CuPN2 in I-42d, +0.8% uniaxial strain along [001]
functional: TM
mean atomic volume: 9.6 Å^3/atom

MoRu in Pm-3m, cubic
functional: DFT-r2SCAN
electronic DOS in a window of about ±0.2 eV centered on the Fermi energy: 1.174 states/eV per atom
average electron speed at the Fermi level: 4.905 10⁵ m/s
DOS spin polarization near EF: 28.64 %
largest local magnetic moment (spin contribution): 0.675 Bohr magnetons

α-stannous sulfide, (010) in-plane biaxial strain of +2.4%, no out-of-plane cell relaxation
functional: mBEEF
computed energy gap: 1.42 eV
lab value: unstrained SnS (Pnma): band gap 1.1 eV

SrCaS6 in P-4
functional: r²SCAN+D3(BJ)
formation energy from the elements: -1.27 eV atom⁻¹

In2GaP3 in I-4m2, tetragonal, 1 GPa
functional: DFT-PBEsol
remark: without LO-TO splitting
top zone-centre optical mode: 347 cm^-1

NbO in Pm-3m, at 2.5 GPa
functional: DFT-r2SCAN
mean atomic volume: 12.4 Å^3/atom
lab value: NbO (Pm-3m) at ambient pressure: volume 12.44 Å³/atom (diffraction)

Ga5AlP6 in P31m, trigonal
functional: r²SCAN-L
computed energy gap: 1.73 eV

SiSn in Pmma
functional: DFT-r2SCAN
lattice constant a: 4.179 Å
lattice parameter b: 4.255 Å
lattice constant c: 6.061 Å
density: 4.523 g/cm3
mean NN distance: 2.521 Å

GeSb2Te4 in R3m, +1% uniaxial strain along [11-20]
functional: r²SCAN+rVV10
mean atomic volume: 31.6 Å^3/atom

VMnSe2 in P-4m2, tetragonal
functional: vdW-DF-C09
remark: doubtful: it includes the strain energy of another functional's geometry
formation energy from the elements: -0.44 eV atom⁻¹

TaNb3N4 in Cm, monoclinic
functional: DFT-r2SCAN
computed energy gap: 0.59 eV

Nb3Pd in Pm-3n
functional: DFT-PBEsol
VRH Poisson's ratio: 0.333
aggregate compressional wave velocity VP: 5.662 km s⁻¹
speed of sound (shear waves, polycrystal): 2.835 km s⁻¹
Debye temperature from elastic constants: 368.8 K

Al4AsS3 in I4/mmm, tetragonal, uniaxial [001] strain of +2.4%
functional: DFT-PBEsol
lowest ω_opt(Γ) (< 0 if imaginary): 31.68 cm^-1

RhAu in Fddd, orthorhombic
functional: DFT-PBEsol
lattice constant a: 5.545 Å
lattice parameter b: 5.558 Å
lattice constant c: 7.924 Å
density: 16.31 g/cm3
mean NN distance: 2.773 Å
average distance d_avg from Rh to the 12 nearest atoms: 2.784 Å

A15 Mo3Sn
functional: PBEsol+DMFT
maximum long-time d-shell magnetic moment in the paramagnetic phase: 0.072 Bohr magnetons
largest instantaneous d-shell magnetic moment: 1.768 Bohr magnetons
quasiparticle mass renormalization: 1.120

CuAg in P-6m2, hexagonal
functional: MS2
electronic DOS in a window of about ±0.2 eV centered on the Fermi energy: 0.307 states/eV per atom
average electron speed at the Fermi level: 11.05 10⁵ m/s

BS (boron monosulfide) in R3m, rhombohedral
functional: DFT (LDA)
mean atomic volume: 13.2 Å^3/atom

Cd2HgSe2Te in P3m1, trigonal
functional: DFT-r2SCAN
formation energy from the elements: -0.54 eV atom⁻¹

Pd2In in R3m
functional: PET-OMAD-S (machine-learned potential)
K0: 129 GPa

Ti4S5Se3 in Pm
functional: rVV10
density: 3.924 g/cm3
mean NN distance: 2.467 Å
lattice constant a: 6.037 Å
lattice parameter b: 3.487 Å
lattice constant c: 11.83 Å
lattice parameter β (conventional cell): 90.56 deg

TiNbC2 in P-6m2
functional: PET-OMAD-S (machine-learned potential)
K0: 212 GPa

CaGe in Cmcm, orthorhombic
functional: DFT-HSE06
electronic DOS in a window of about ±0.2 eV centered on the Fermi energy: 0.297 states/eV per atom
average electron speed at the Fermi level: 4.170 10⁵ m/s

NiMoO3 in R-3
functional: r²SCAN+rVV10
mean atomic volume: 10.1 Å^3/atom

YNiB2 in Amm2, +0.75% uniaxial strain along [100]
functional: DFT-r2SCAN
d_max from Y to its first coordination shell: 3.144 Å
average Poisson strain: -0.124 %